Calculated properties

Calculations on gamma-InSe (R3m) (at 2 GPa) with rev-vdW-DF2 (remark: without LO-TO splitting) yield a maximum zone-center phonon frequency (no LO-TO splitting) of 227 cm⁻¹. Experiment gives InSe (gamma (layered), R3m) at ambient pressure a highest zone-centre phonon of 227 cm⁻¹ (Raman).